hexagonal ReZrS2Te2 (P-6m2)
functional: PBE+D3(BJ)
density: 7.404 g/cm³
mean distance to the nearest neighbour: 2.636 Å
lattice constant a: 3.538 Å
lattice constant c: 12.35 Å
mean distance from the Zr site to its 6 nearest neighbours: 2.579 Å

tetragonal GaYN2 (P4/mmm)
functional: MACE-MPA-0 (machine-learned potential)
formation energy: -0.68 eV/atom

Rb2K2Se3S3 (Cm)
functional: PET-MAD-S 1.6 (machine-learned potential)
lowest optical phonon at the zone centre (negative if imaginary): 42.88 cm⁻¹

orthorhombic Al4P2NSb (Pmm2)
functional: PBEsol
density of states within about 0.2 eV of the Fermi level: 0.115 states/eV per atom

rhombohedral Co2BaAsPO8 (R3), -3% biaxial strain parallel to (0001), zero out-of-plane strain
functional: PBE
mean distance to the nearest neighbour: 1.785 Å
shortest distance from Co to its first shell of neighbours: 2.037 Å
longest distance from Co to its first shell of neighbours: 2.085 Å

Cu2NiSn (Pmmn), +1.5% biaxial strain in the (001) plane
functional: PBE
volume: 14.5 Å³/atom
experimental value: unstrained Cu2NiSn (Fm-3m): volume 13.26 Å³/atom (diffraction)

GeCN2O (P21), +0.75% shear strain between [100] and [010]
functional: HSE06@PBE
computed smallest direct gap: 5.759 eV

trigonal BiSn5Cu3Au3 (P3m1), +2.4% biaxial strain parallel to (0001), zero out-of-plane strain
functional: PET-OMAD-S (machine-learned potential)
energy relative to the unstrained cell: 12.72 meV/atom
mean in-plane stress, positive in tension: 3.798 GPa

trigonal Mo3TiSe3Te5 (P3m1), (0001) plane strained biaxially by -3%
functional: rev-vdW-DF2
computed band gap: 0.00 eV

orthorhombic PbTiCSn (Pmm2), under 3 GPa
functional: PBEsol
density of states within about 0.2 eV of the Fermi level: 0.559 states/eV per atom

tetragonal Hf2GeSiO8 (I-4), (110) plane strained biaxially by +2.4%
functional: PBEsol
remark: doubtful
electron effective mass: 1.10 m_e

monoclinic MoW3Se5Te3 (Pm), +3.6% shear, axes [010] and [001]
functional: MACE-MPA-0+D3(BJ) (machine-learned potential)
energy relative to the unstrained cell: 1.429 meV/atom
shear stress: 0.552 GPa

trigonal Ge2As2Te5 (P-3m1), -0.75% [11-20] uniaxial strain
functional: HSE06@PBE
computed band gap: 0.46 eV

monoclinic AgInP2O6 (C2)
functional: LDA
remark: doubtful: it includes the strain energy of another functional's geometry
formation energy: -1.73 eV/atom

monoclinic Bi2Cs3 (C2/c), +1% [100] uniaxial strain
functional: PBEsol
volume: 49.8 Å³/atom
experimental value: unstrained Bi2Cs3 (C2/c): volume 50.91 Å³/atom (293 K, diffraction)

RbCl (Fm-3m), on the lattice of CsCl
functional: r2SCAN
computed smallest direct gap: 5.061 eV
experimental value: unstrained RbCl (rocksalt, Fm-3m): band gap 8.2 eV (80 K, direct, Γ15(3/2)-Γ1 interband threshold, optical absorption)

ReWSe4, 2D form
functional: MACE-MPA-0 (machine-learned potential)
remark: without LO-TO splitting
highest zone-center phonon: 270 cm-1

trigonal LiNa2F3 (P-3m1), (0001) plane strained biaxially by +2%
functional: r2SCAN
computed smallest direct gap: 7.277 eV

tetragonal SnZrBa2O6 (P4/mmm), P4/mmm-ordered, unlike-pair fraction 33%
functional: rigid-ion Morse (force field)
energy relative to the Fm-3m order: 2.689 meV/atom

Sn3SO6, 2D form
functional: LDA
electron affinity: 3.64 eV

Cs2AuF4 (I4/mmm), +1.2% biaxial strain in the (001) plane
functional: PBEsol
strain normal to the (001) plane: -0.802 %

MoCo2Al (P4/mmm)
functional: PW91
computed band gap: 0.00 eV

monoclinic Ge2STe (Pm)
functional: PBE
lattice constant a: 4.351 Å
lattice constant b: 4.007 Å
lattice constant c: 5.993 Å
density: 4.875 g/cm³
mean distance to the nearest neighbour: 2.564 Å
β of the conventional cell: 96.13 °

hexagonal Ti2Hf3Si3 (P63/mcm)
functional: PET-OMAD-S (machine-learned potential)
bulk modulus: 132 GPa